Computed values

Calculations on BeCu2SiSe4 (I-42m) with HSE06 yield a calculated VBM–CBM gap of 1.71 eV.

With r2SCAN+U, we obtain for AlNiO2 (R-3m) an E_f of -2.19 eV per atom.

Calculations on Al4RhLa (Pmma) (no spin) with r2SCAN yield an E_f of -0.73 eV per atom.

With r2SCAN+rVV10, we obtain for Cr3KCsS4 (P1) (remark: the magnetic order is undecided) a net spin moment of 0.00 μB/atom.

As measured, Sb2S3 (Pnma) has a volume of 24.16 Å³/atom (diffraction). With r2SCAN+D4, we obtain for stibnite Sb2S3 (Pnma) a cell volume per atom of 24.9 Å3/atom.

With PBE, we obtain for alpha-sodium cobalt oxide a cell volume per atom of 9.6 Å3/atom.

Calculations on Hg2CuTi-type GaCoTi2 with r2SCAN yield a cell volume per atom of 14.1 Å3/atom.

With r2SCAN, we obtain for Hf2LaTlS6 (Pmc2_1) a cell volume per atom of 23.5 Å3/atom.

Calculations on LiTiP2Se6 (R3) with r2SCAN+rVV10 yield a cell volume per atom of 23.1 Å3/atom.

With r2SCAN+D4, we obtain for ZnHg3Cl4 (P-1) (anion: Cl) a ΔE_hydrolysis (to HCl) of 0.23 eV per H₂O.

With r2SCAN+U, we obtain for Fe2NaK3O8 (P-3m1) a net spin moment of 0.00 μB/atom.

With HSE06, we obtain for elpasolite BiKCs2F6 a calculated VBM–CBM gap of 6.29 eV.